Calculated properties

crystal  symmetry  system  theory  remark  result  experimental value
TiTaCN  P4/mmm  -  DFT (PBEsol)  -  density 10.38 g/cm³; mean distance to the nearest neighbour 2.164 Å; lattice constant a 3.060 Å; lattice constant c 4.352 Å; mean distance from the Ta site to its 6 nearest neighbours 2.168 Å  -
KSnP (potassium tin phosphide)  P6_3mc, no. 186  -  DFT (PBEsol)  -  density 3.623 g/cm³; mean distance to the nearest neighbour 2.810 Å; lattice constant a 3.970 Å; lattice constant c 12.68 Å; mean distance from the P site to its 3 nearest neighbours 2.623 Å  -
AlAs (aluminum arsenide)  -  -  DFT (PBEsol)  -  density 3.684 g/cm³; lattice constant a 5.685 Å; mean distance from the Al site to its 4 nearest neighbours 2.462 Å  density = 3.76 g/cm³ (zincblende, calculated from lattice parameter), a = 5.661 Å (zincblende, 298 K)
CdPb2STe2  P-3m1, no. 164  -  DFT (PBEsol)  -  density 7.897 g/cm³; mean distance to the nearest neighbour 2.984 Å; lattice constant a 4.337 Å; lattice constant c 10.51 Å; mean distance from the Cd site to its 6 nearest neighbours 3.001 Å  -
Cu3SbSe4  P-43m, no. 215  -  DFT (PBEsol)  -  density 6.547 g/cm³; mean distance to the nearest neighbour 2.531 Å; lattice constant a 5.422 Å; mean distance from the Sb site to its 4 nearest neighbours 2.711 Å  Cu3SbSe4 (I-42m): density = 6 g/cm³ (298 K, pycnometric)
ZrTaC2 (zirconium tantalum carbide)  P4/nmm, no. 129  superlattice, 2/2 stacking  DFT (PBEsol)  -  density 10.45 g/cm³; mean distance to the nearest neighbour 2.216 Å; lattice constant a 3.217 Å; lattice constant c 9.094 Å; mean distance from Zr to its 6 nearest neighbours 2.298 Å; mean distance from Ta to its 6 nearest neighbours 2.251 Å  -
SnWO4 (tin tungsten oxide)  I4_1md, no. 109  -  DFT (PBEsol)  doubtful  density 8.174 g/cm³; mean distance to the nearest neighbour 1.990 Å; lattice constant a 6.730 Å; lattice constant c 6.577 Å; mean distance from Sn to its 6 nearest neighbours 2.189 Å; mean distance from W to its 6 nearest neighbours 1.989 Å  -
PtAg  I41/amd  -  DFT (PBEsol)  -  density 16.01 g/cm³; mean distance to the nearest neighbour 2.790 Å; lattice constant a 4.042 Å; lattice constant c 7.695 Å; mean distance from the Ag site to its 12 nearest neighbours 2.813 Å  -
AlBAs2  P3m1, no. 156  -  DFT (PBEsol)  -  density 4.301 g/cm³; mean distance to the nearest neighbour 2.184 Å; lattice constant a 3.661 Å; lattice constant c 6.241 Å; mean distance from the As site to its first shell of neighbours 2.238 Å  -
Lu  P63/mmc  -  DFT (PBEsol)  -  density 10.58 g/cm³; mean distance to the nearest neighbour 3.332 Å; lattice constant a 3.443 Å; lattice constant c 5.348 Å; mean distance from the Lu site to its 12 nearest neighbours 3.388 Å  density = 9.835 g/cm³ (hcp, 298 K), a = 3.5, c = 5.55 Å (cph)
CaPt5  P6/mmm  -  DFT (PBEsol)  -  density 15.76 g/cm³; mean distance to the nearest neighbour 2.730 Å; lattice constant a 5.314 Å; lattice constant c 4.375 Å; mean distance from the Ca site to its 18 nearest neighbours 3.317 Å  a = 5.322, c = 4.368 Å
antiperovskite AlSc3C  Pm-3m, no. 221  -  DFT (PBEsol)  -  density 3.229 g/cm³; mean distance to the nearest neighbour 2.421 Å; lattice constant a 4.471 Å; mean distance from the Al site to its 12 nearest neighbours 3.162 Å  a = 4.48 Å (powder)
L10 CuNi  P4/mmm, no. 123  -  DFT (PBEsol)  -  density 9.418 g/cm³; mean distance to the nearest neighbour 2.465 Å; lattice constant a 2.465 Å; lattice constant c 3.547 Å; mean distance from the Ni site to its 12 nearest neighbours 2.479 Å  -
Zr2HfCN2  P-3m1, no. 164  -  DFT (PBEsol)  -  density 9.240 g/cm³; mean distance to the nearest neighbour 2.262 Å; lattice constant a 3.241 Å; lattice constant c 7.921 Å; mean distance from the Zr site to its 6 nearest neighbours 2.315 Å  -
Zn2Li2PN  P-4m2, no. 115  -  DFT (PBEsol)  -  density 4.243 g/cm³; mean distance to the nearest neighbour 2.230 Å; mean distance from P to its 8 nearest neighbours 2.381 Å; mean distance from N to its 8 nearest neighbours 2.212 Å  -
B2AsN  P-4m2, no. 115  -  DFT (PBEsol)  -  density 4.863 g/cm³; mean distance to the nearest neighbour 1.772 Å; lattice constant a 2.972 Å; lattice constant c 4.275 Å; mean distance from the N site to its 4 nearest neighbours 1.703 Å  -
c-BN  -  (110) in-plane biaxial strain of +1%  DFT (PBEsol)  -  density 3.449 g/cm³; mean distance to the nearest neighbour 1.566 Å; shortest distance from B to its first shell of neighbours 1.566 Å; longest distance from B to its first shell of neighbours 1.577 Å; strain normal to the (110) plane -0.218 %  unstrained BN (zincblende, F-43m): density = 3.49 g/cm³ (ceramic, sintered compact)
AlCu  R-3m  -  DFT (PBEsol)  -  density 5.654 g/cm³; mean distance to the nearest neighbour 2.579 Å; lattice constant a 2.748 Å; lattice constant c 12.20 Å; mean distance from the Al site to its 12 nearest neighbours 2.663 Å  AlCu (η, C2/m): density = 5.31 g/cm³
Cd3HgS4  P-43m  -  DFT (PBEsol)  -  density 5.534 g/cm³; mean distance to the nearest neighbour 2.529 Å; lattice constant a 5.847 Å; mean distance from Hg to its 4 nearest neighbours 2.549 Å; mean distance from Cd to its 4 nearest neighbours 2.526 Å  -
intermetallic AuGa  P2_13, no. 198  -  DFT (PBEsol)  -  density 12.63 g/cm³; mean distance to the nearest neighbour 2.646 Å; lattice constant a 5.196 Å; mean distance from the Au site to its 13 nearest neighbours 3.027 Å  -
zinc-blende SiC  -  +1.6% strain applied along the [110] axis  DFT (PBEsol)  -  density 3.170 g/cm³; mean distance to the nearest neighbour 1.891 Å; shortest distance from Si to its first shell of neighbours 1.891 Å; longest distance from Si to its first shell of neighbours 1.903 Å; mean transverse strain -0.259 %  unstrained SiC (3C, F-43m): density = 3.21 g/cm³
Ga3N2Sb  I-4m2, no. 119  -  DFT (PBEsol)  -  density 6.133 g/cm³; mean distance to the nearest neighbour 2.131 Å; lattice constant a 3.148 Å; lattice constant c 19.61 Å; mean distance from the N site to its 4 nearest neighbours 1.954 Å  -
LiGa  Fd-3m  -2% biaxial strain in the (001) plane  DFT (PBEsol)  -  density 4.457 g/cm³  -
HfNbC2 (hafnium niobium carbide)  P4/mmm, no. 123  superlattice, 1/1 stacking  DFT (PBEsol)  -  density 10.60 g/cm³; mean distance to the nearest neighbour 2.254 Å; lattice constant a 3.204 Å; lattice constant c 4.508 Å; mean distance from Hf to its 6 nearest neighbours 2.261 Å; mean distance from Nb to its 6 nearest neighbours 2.261 Å  -